| Compound | Space group | Case | Functional | Remark | Result | measured |
|---|---|---|---|---|---|---|
| Ga3PAs2 | P3m1 | - | HSE06 | - | theoretical band gap 1.43 eV | - |
| ordered Hf0.5Zr0.25Ti0.25N | P2/m | -2% equibiaxial strain in (100) | MACE-MPA-0 (machine-learned potential) | - | volume 11.1 Å³/atom | - |
| Ir1 Si1 | P213 | uniaxial [001] strain of +1% | LDA | - | energy relative to the unstrained cell 1.029 meV/atom; uniaxial stress, positive in tension 2.501 GPa | - |
| Hf1 Mg1 O6 Sc2 | P-3m1 | - | r²SCAN | - | mean electron mass 0.97 m_e | - |
| O5 Sb1 Ta1 | Pmc21 | - | HSE06@PBE | - | theoretical smallest direct gap 3.717 eV | - |
| ordered MoSe1.5Te0.5 | P3m1 | uniaxial [11-20] strain of +1% | PBE+D3(BJ) | - | volume 20.9 Å³/atom | - |
| Cu2 In1 O4 Sc1 | P2/m | -1% equibiaxial strain in (001) | revPBE | - | mean electron mass 0.60 m_e | - |
| ordered Sn0.1Si0.4Ge0.5 | I-4 | uniaxial [001] strain of +0.5% | GFN1-xTB (tight binding) | doubtful | mean electron mass 0.30 m_e | - |
| ordered Rb0.5Na0.5HO | Pm | uniaxial [001] strain of -1% | PBEsol | - | energy relative to the unstrained cell 0.254 meV/atom; uniaxial stress, positive in tension -0.303 GPa | - |
| YAgMg | P-62m | on the lattice of YAgGe | r²SCAN | - | theoretical band gap 0.00 eV | - |
| Ni | - | - | PBE | - | density of states at the Fermi level 1.736 states/eV per atom; mean Fermi velocity 2.783 10⁵ m/s; spin polarisation near the Fermi level -80.55 %; shear modulus (Hill average) 93.59 GPa; Young's modulus (Hill average) 242.3 GPa; elastic constant C11 273.5 GPa | shear modulus = 85.8 GPa, Young's modulus = 207 GPa (fcc, average), C11 = 250 GPa (rounded values) |
| Ga2PAs | P3m1 | -1.5% biaxial strain in the (0001) plane | PBEsol | - | energy relative to the unstrained cell 5.944 meV/atom; mean in-plane stress, positive in tension -2.909 GPa | - |
| Al3 As1 P2 | Imm2 | uniaxial [001] strain of +2% | HSE06@PBE | - | theoretical smallest direct gap 2.280 eV | - |
| SrSbO3 | Pm-3m | - | LDA | - | density of states within about 0.2 eV of the Fermi level 0.146 states/eV per atom | - |
| O7 P2 Si1 | P63/m | -1.5% equibiaxial strain in (0001) | HSE06@PBE | - | theoretical band gap 8.24 eV | - |
| ordered Cd0.5Zn0.5Te | P3m1 | - | PBE | - | theoretical band gap 0.62 eV | - |
| Ag1 Al1 Cl4 | P-42c | - | r²SCAN | - | volume 29.2 Å³/atom | - |
| O3 Y2 | Pbcn | - | r2SCAN+rVV10 | - | volume 14.0 Å³/atom | O3 Y2 (Ia-3): volume = 14.81 Å³/atom (diffraction) |
| ordered InSe0.5S0.5 | P-6m2 | uniaxial [11-20] strain of -1% | HSE06 | - | theoretical band gap 1.19 eV | - |
| ordered Sc0.4In0.2Al0.4N | I4/mmm | uniaxial [001] strain of -1% | MACE-MPA-0+D3(BJ) (machine-learned potential) | - | energy relative to the unstrained cell 1.128 meV/atom; uniaxial stress, positive in tension -3.514 GPa | - |
| As1 O6 Sb1 Tl6 | Cm | - | PBE | - | volume 23.3 Å³/atom | - |
| cubic CsPbBr3 | - | - | HSE06@PBE | - | theoretical smallest direct gap 2.118 eV | - |
| ordered PbSe0.25S0.25Te0.5 | P4/mmm | - | GFN1-xTB (tight binding) | - | lowest optical phonon at the zone centre (negative if imaginary) -143.1 cm⁻¹ | - |
| ZrTi2N3 | P-3m1 | - | r²SCAN | doubtful: it includes the strain energy of another functional's geometry | energy of formation -1.93 eV/atom | - |
| O6 Sb2 Sn1 | R3 | R3 atomic arrangement with 50% mixed pairs | PBEsol | - | lattice constant a 5.641 Å; lattice constant c 14.73 Å; density 5.625 g/cm³; mean distance to the nearest neighbour 2.039 Å | - |
| Fe2Pt3Ni3 | P4mm | +1% uniaxial strain along [001] | MACE-MPA-0 (machine-learned potential) | - | volume 13.3 Å³/atom | - |
| Co5 Ni1 Pd2 | P3m1 | -1.5% equibiaxial strain in (0001) | LDA | - | lattice constant a 2.496 Å; lattice constant c 16.35 Å; density 10.66 g/cm³; mean distance to the nearest neighbour 2.417 Å; shortest distance from Co to its first shell of neighbours 2.381 Å; longest distance from Co to its first shell of neighbours 2.594 Å | - |
| rutile SnO2 | P42/mnm | at 4.5 GPa | PBE | - | hole mass (harmonic mean over directions) 1.425 m_e | - |
| Cr1 Mo1 N2 | P-3m1 | +3% equibiaxial strain in (0001) | PBE | doubtful | lattice constant a 2.879 Å; lattice constant c 5.314 Å; density 7.662 g/cm³; mean distance to the nearest neighbour 2.100 Å; shortest distance from N to its first shell of neighbours 2.071 Å; longest distance from N to its first shell of neighbours 2.187 Å | - |
| GdNiGa2 | Cmmm | - | PET-OMat-S (machine-learned potential) | - | bulk modulus 88 GPa | - |
| ordered MoS1.5Se0.5 | - | freestanding sheet, biaxially strained in plane by +0.5% | HSE06@PBE | - | theoretical band gap 2.24 eV | - |
| tau-boride Sc2Ni21B6 | - | - | PBE | - | largest spin moment on one atom 0.000 μB | - |